Calculated properties

crystal, symmetry, system, theory, calculated least direct gap [eV], experiment
NH₆AsO₄ (ammonium dihydrogen arsenate), I4̄2d, -, LAK, 4.96, -
δ-yttrium sulfide, P2₁/m, at the r²SCAN equilibrium geometry, an optimally tuned hybrid with spin-orbit coupling, 2.88, band gap 2.58 eV (monoclinic)
BaSrTi₂O₆ (BST50), Fm3̄m, at the r²SCAN equilibrium geometry, DD-RSH-CAM with spin-orbit coupling, 4.12, "BaSrTi2O6 (alloy, Pm-3m): smallest direct gap 3.96 eV (film, optical transmittance)"
Li₂In₂SiS₆, Cc, at the r²SCAN equilibrium geometry, LAK, 2.96, band gap 3.61 eV
sellaite (magnesium fluoride), -, -, r2SCAN0, 10.97, optical gap 11.8 eV (single crystal)
Zn2PN3, Cmc21, -, PBE0, 5.71, -
Ce₁₅B₈N₂₅, R3̄c, -, HSE06+D3, 0.52, -
Tl₃AsSe₃ (thallium arsenic selenide), R3m, geometry optimized at the r²SCAN+rVV10 level, G₀W₀@r2SCAN, 1.41, band gap 1.3 eV